TM run on Sc4PtIn3 (P4/mmm), neutral indium-on-platinum antisite, 32-atom cell finished: density of states within about 0.4 eV of the Fermi energy = 0.830 states/eV per atom
LDA run on RbAu3Si (R3m), (11-20) surface, 6.8 Å film finished: E_vac − E_VBM = 4.1 eV
GGA-PBEsol run on TaCo2 (Fd-3m) finished: atomic volume = 12 Å³/atom [experiment: volume = 12.59 Å³/atom (diffraction)]
vdW-DF3-opt1 run on MgCd2HgSe4 (I-42m) (remark: doubtful: it includes the strain energy of another functional's geometry) finished: formation energy = -0.7 eV/atom
r²SCAN run on (10-11)-oriented CoAs2O6 surface (P-31m), 6.1 Å film (remark: not the ground state) finished: magnetization M = 0.3 μB per atom
r²SCAN+rVV10 run on Ni4CuAg2 (Cmcm) (remark: doubtful: it includes the strain energy of another functional's geometry) finished: formation energy = 0.2 eV/atom
GGA-PBEsol run on SrZn2GaPb (Fmm2) finished: atomic volume = 23 Å³/atom
r²SCAN run on Sc2Pt9Zn (P4/mmm), neutral Sc vacancy, 24-atom cell, from the pure elements finished: E_f = 5.6 eV
GGA-PBEsol run on CrPt3 (I4/mmm), neutral chromium vacancy defect, 32-atom cell finished: average outward movement of the atoms coordinating the defect site = -0.007 Å, maximum change in position of a host atom = 0.018 Å
WC run on HfTi4N4 (I4/m), neutral titanium vacancy defect, 36-atom cell finished: density of states within about 0.4 eV of the Fermi energy = 0.417 states/eV per atom
HSE run on (110)-oriented Cu2HgSiSe2Te2 surface (Fmm2), 5.9 Å film finished: theoretical E_g^dir = 0.849 eV
r²SCAN run on Ca6LaTe8 (I4/mmm), neutral lanthanum self-interstitial, 30-atom cell finished: density of states within about 0.4 eV of the Fermi energy = 0.173 states/eV per atom
GGA-PBEsol run on (0001)-oriented Au2CuZn4 surface (R-3m), 13.6 Å film finished: theoretical bandgap energy = 0.0 eV
r²SCAN run on Ti3CuPt2 (P4/mmm) finished: B_0 = 185 GPa
r²SCAN run on Ta2Se (P4/nmm) finished: density of states within about 0.4 eV of the Fermi energy = 0.555 states/eV per atom
r²SCAN run on YAgAl (P3m1) finished: density of states within about 0.4 eV of the Fermi energy = 0.504 states/eV per atom